{"formula": "rock-salt SnS", "sg": "Fm3̄m, No. 225", "xc": "GGA-PBEsol", "longitudinal sound velocity v_l (polycrystalline) [km/s]": 4.489, "transverse acoustic velocity v_T in polycrystalline form [km/s]": 2.517, "Debye temperature from elastic wave velocities [K]": 291.0, "experiment": "SnS (Pnma): longitudinal speed of sound = 3715 m/s, or 3.715 km/s (ultrasonic pulse echo), transverse speed of sound = 1701 m/s (ultrasonic pulse echo); SnS (phase not stated): Debye temperature = 270 K (80 K)"}
{"formula": "monoclinic ScAlN₂", "sg": "C2/m, No. 12", "case": "biaxially strained by +1% in the (001) plane", "xc": "LDA", "V/N [Å^3/atom]": 10}
{"formula": "Li3NbO8", "sg": "I-42m", "xc": "MACE-MPA-0 (machine-learned potential)", "wavenumber of the lowest-lying optical phonon at the Brillouin zone centre (negative if imaginary) [cm⁻¹]": -25.40}
{"formula": "tetragonal KBa₄Bi₃O", "sg": "I4/mcm, No. 140", "xc": "GGA-PBE", "bulk modulus K [GPa]": 23}
{"formula": "tetragonal Sr₃V₂O₅Br₂", "sg": "I4/mmm, No. 139", "xc": "MACE-MPA-0 (machine-learned potential)", "remark": "doubtful: it relaxed to a cell whose proportions differ from the given one's by over 8%; without LO-TO splitting", "highest phonon wavenumber at q = 0 (without LO–TO splitting) [cm⁻¹]": 485}
{"formula": "WMoS4", "sg": "P-6m2", "xc": "PBE0@PBE", "calculated smallest valence-to-conduction band gap at the same k-point [eV]": 2.894, "experiment": "WMoS4 (alloy, P63/mmc): smallest direct gap = 1.85 eV (photoluminescence)"}
{"formula": "orthorhombic LaCrGe₂", "sg": "Cmcm, No. 63", "case": "shear strain of +2.25% between the [100] and [001] directions", "xc": "GGA-PBEsol", "mean nearest-neighbor separation [Å]": 2.663, "distance from chromium to the closest atom in its first coordination shell [Å]": 2.449, "maximum distance from Cr to its first-shell neighbors [Å]": 2.479}
{"formula": "HfO2", "sg": "P42/nmc", "xc": "PW91", "E_form [eV/atom]": -3.6, "experiment": "HfO2 (monoclinic, P21/c): formation enthalpy = -1145 kJ/mol"}